Simulation summary

Compound	Space group	Functional	Remark	Result	lab value
cubic EuTiO₃	-	rVV10	in its own antiferromagnetic order	magnetic moment 0.00 μB/atom	EuTiO3 (I4/mcm): saturation moment per atom = 1.386 μB (powder, in a saturating field, 1.3 K, saturation magnetisation above 1.4 T)
rock-salt CrN	Fm-3m	r2SCAN0	-	theoretical least direct gap 2.90 eV	-
GdB₆	Pm-3m	rVV10	-	bulk modulus 169 GPa	bulk modulus = 190 GPa (single crystal, 298 K, X-ray compression)
K2NiF4-type Sr₂TiO₄	-	revPBE+D3	of the electrons alone, at long wavelengths	refractive index 2.22; birefringence 0.0673	-